First-principles data

zinc-blende AlP (F-43m); r2SCAN+D3(BJ)-ATM; mean high-frequency relative permittivity: 7.316; n$_{avg}$ (long-wavelength limit, mean over directions): 2.705; birefringence (n$_e$ − n$_o$): 0.000 [measured: electronic permittivity = 7.54, refractive index = 3 (zincblende, 300 K)]
W$_3$NbC$_4$ (Imm2, no. 44), (100) in-plane biaxial strain of +3%, no out-of-plane cell relaxation; DFT-PBE; mean NN distance: 2.251 Å; smallest first-neighbour distance of carbon: 2.234 Å; longest C bond length in the first coordination shell: 2.312 Å
ordered WGe$_{0.5}$Si$_{1.5}$ (Pm, no. 6), +1.5% [001] uniaxial strain; DFT-r2SCAN; longest Si bond length in the first coordination shell: 2.742 Å; average Poisson strain: -0.212 %
α-ZrSi (Pnma), -1.5% biaxial strain in the (001) plane; DFT-r2SCAN; average DOS within approximately ±0.2 eV of the Fermi level: 0.261 states/eV per atom; strain energy: 8.254 meV/atom; mean in-plane normal stress in the tension-positive convention: -5.147 GPa
Ni2SeTe (P-3m1), on the lattice of Cr2SeTe; DFT-PBEsol; theoretical band-gap energy: 0.0 eV
SrHF (F-43m, no. 216), biaxially strained by -0.75% in the (001) plane; GW (G0W0 from PBE); theoretical lowest direct band-gap energy E$_{dir}$: 7.558 eV
PdPt$_3$Si$_4$ (Pm, no. 6); PET-OMat-S (machine-learned potential); Hill shear modulus: 40.40 GPa; Young's modulus (Voigt–Reuss–Hill average): 112.2 GPa; polycrystalline Poisson's ratio ν (Hill average): 0.388; longitudinal wave speed c$_L$ in a polycrystal: 4.497 km s⁻¹; transverse sound velocity v$_t$ of the polycrystalline aggregate: 1.922 km s⁻¹; Debye temperature from elastic constants: 260.7 K
Na2ZnSe2 (Ibam); MACE-MPA-0 (machine-learned potential); volume: 25 A^3/atom
ReCs$_2$Cl$_6$ (Fm-3m, no. 225); DFT-r2SCAN; polycrystalline Poisson's ratio ν (Hill average): 0.269; longitudinal wave speed c$_L$ in a polycrystal: 2.338 km s⁻¹; transverse sound velocity v$_t$ of the polycrystalline aggregate: 1.315 km s⁻¹; Debye temperature from elastic constants: 138.9 K
TaCuAgPt (Pmmm, no. 47); DFT-PBE; volumetric mass density: 14.03 g cm⁻³; mean NN distance: 2.744 Å; lattice parameter a: 2.846 Å; cell length b: 4.693 Å; c-axis length: 4.851 Å; average distance from the Ta site to its 12 nearest neighbors: 2.889 Å
GaBAs2 (R3m); DFT-PBE; lowest ω$_{opt}$(Γ) (< 0 if imaginary): 84.48 cm⁻¹
ordered In$_{0.8}$Ga$_{0.2}$P$_{0.4}$Sb$_{0.6}$ (R3m, no. 160); DFT-PBE; lattice parameter a: 4.441 Å; c-axis length: 54.48 Å; volumetric mass density: 5.119 g cm⁻³; mean NN distance: 2.654 Å; smallest first-neighbour distance of gallium: 2.389 Å; longest Ga bond length in the first coordination shell: 2.389 Å
WTa$_3$C$_2$N$_2$ (Cm, no. 8), biaxially strained by -2.4% in the (100) plane; PET-OMAD-S (machine-learned potential); strain energy: 26.96 meV/atom; mean in-plane normal stress in the tension-positive convention: -17.79 GPa
MnBi$_2$O$_2$F$_5$ (P-1, no. 2); DFT-r2SCAN; maximum atom-resolved spin moment: 3.740 Bohr magnetons
CuCdS$_2$ (R3m, no. 160); MACE-MPA-0 (machine-learned potential); volume: 22 A^3/atom
Ag$_2$LiP (Fm-3m, no. 225); DFT-PBEsol; theoretical band-gap energy: 0.0 eV